{"formula": "potassium palladium selenide K2PdSe10", "sg": "No. 55", "xc": "PBEsol", "calculated smallest direct gap [eV]": 0.55}
{"formula": "spinel CdCr2Se4", "xc": "AM05", "spin moment of chromium [μ_B]": 2.82}
{"formula": "strontium copper oxide SrCu2O2", "sg": "No. 141", "xc": "HSE06+D3", "calculated smallest direct gap [eV]": 3.01, "measured": "optical gap = 3.34 eV (at an unstated temperature, by spectroscopic ellipsometry, on a polycrystal)"}
{"formula": "zinc-blende HgTe", "xc": "HSEsol", "rigidity modulus μ of the isotropic aggregate [GPa]": 16.4, "polycrystalline elastic modulus E [GPa]": 44.1, "ν (polycrystalline)": 0.341, "elastic constant C11 [GPa]": 58.8, "elastic constant C12 [GPa]": 39.8, "elastic constant C13 [GPa]": 39.8, "measured": "shear modulus = 14.6 GPa (290 K, Hill average from single-crystal stiffnesses), Young's modulus = 39.4 GPa (290 K, Hill average from single-crystal stiffnesses), Poisson's ratio = 0.35 (290 K, Hill average from single-crystal stiffnesses), C11 = 54.8 GPa (zincblende, 290 K), C12 = 38.1 GPa (zincblende, 290 K)"}